Computed values

Ca4O5Zn [I4] / r2SCANh / calculated E_g^dir 4.84 eV / ρ 3.91 g cm⁻³ / energy relative to the most stable decomposition products 63 meV/atom
cadmium diarsenide (CdAs2) [I4122] / DFT-HSE06 / calculated E_g^dir 1.50 eV / calculated electronic band gap E_g with SOC included 0.92 eV / ρ 5.69 g cm⁻³ / energy relative to the most stable decomposition products 6 meV/atom; vs lab value: band gap = 1.0 eV (298 K), density = 5.88 g/cm³ (tetragonal)
tritin tetroxide (Sn3O4) [P21/c] / DFT-HSE06 / calculated E_g^dir 2.76 eV / calculated electronic band gap E_g with SOC included 2.48 eV; vs lab value: Sn3O4 (P21/c): band gap = 2.46 eV (powder, nanostructure, UV-vis diffuse reflectance)
Cr2F8Sn [P2/c] / DFT-HSE06 / calculated E_g^dir 4.29 eV
CuGaS4SrZn [P31] / DFT-HSE06 / calculated E_g^dir 2.76 eV
ordered Rb0.5K0.5Si [P-42c] / DFT-HSE06 / calculated E_g^dir 1.89 eV
TlNb3O8 [C2/m] / DFT-HSE06 / calculated E_g^dir 3.63 eV / calculated electronic band gap E_g with SOC included 3.30 eV
Cs6Ta5Nb(O2)F34 [P1] / DFT-HSE06 / calculated E_g^dir 5.19 eV
BiCu2S4Sb [P3m1] / DFT-HSE06 / calculated E_g^dir 0.89 eV
magnesium sulfide (MgS) [P63/mmc] / DFT-HSE06 / calculated E_g^dir 3.72 eV
Na2ZnP2O7 [P42/mnm] / DFT-HSE06 / calculated E_g^dir 6.11 eV
CuLuO6Y2 [Cmme] / DFT-HSE06 / calculated E_g^dir 2.02 eV